With GGA-PBEsol, we obtain for Hf2CoNi (P21/m) a density of states within about 0.4 eV of the Fermi energy of 0.732 states/eV per atom.
Calculations on ZrTaNbN (P21/m) (2 + 2 superlattice) with r²SCAN yield a volume of 15.4 Å3/atom.
With PET-MAD-S 1.6 (machine-learned potential), we obtain for AsBiGaIn (Pmm2, orthorhombic) (superlattice with 1/1 periodicity) a shear modulus (VRH average) of 24.24 GPa, a VRH Young's modulus of 61.98 GPa, a maximum zone-centre vibrational frequency of the computational cell of 216.4 cm^-1, a Poisson's ratio (Hill) of 0.278, a polycrystalline longitudinal elastic wave velocity vl of 3.497 km/s and a transverse sound velocity vt of the polycrystalline aggregate of 1.938 km/s.
With WC, we obtain for Tl6Zr (Fm-3m, cubic) a density of states within about 0.4 eV of the Fermi energy of 0.548 states/eV per atom.
With WC, we obtain for AsCsPb (R3m, rhombohedral) (remark: doubtful: it includes the strain energy of another functional's geometry) a ΔEf of -0.34 eV per atom.
Calculations on Pb2CdSnSe4 (P2/m) with MACE-MPA-0 (machine-learned potential) yield a ΔEf of -0.51 eV per atom.
With PET-OMAD-S+D3(BJ) (machine-learned potential), we obtain for GaSbSe2Te (R3m, rhombohedral) a ΔEf of -0.20 eV per atom.
With OFR2, we obtain for Cr2InY2 (Cmmm, orthorhombic) a density of states within about 0.4 eV of the Fermi energy of 1.036 states/eV per atom.
Calculations on chalcopyrite BCuSe2 (I-42d, tetragonal) with HSE yield a ΔEf of -0.25 eV per atom.
Experimentally, B2Ta (P6/mmm) has a volume of 8.93 Å³/atom (diffraction). With r²SCAN, we obtain for hexagonal B2Ta a volume of 9.1 Å3/atom.
With GGA-PBEsol, we obtain for PtRhV10 (Pmmm, orthorhombic) (superlattice with 1/1 periodicity) a density of states within about 0.4 eV of the Fermi energy of 0.843 states/eV per atom.
With vdW-DF-C09, we obtain for GeHf3N (Cmcm, orthorhombic) a density of states within about 0.4 eV of the Fermi energy of 0.409 states/eV per atom.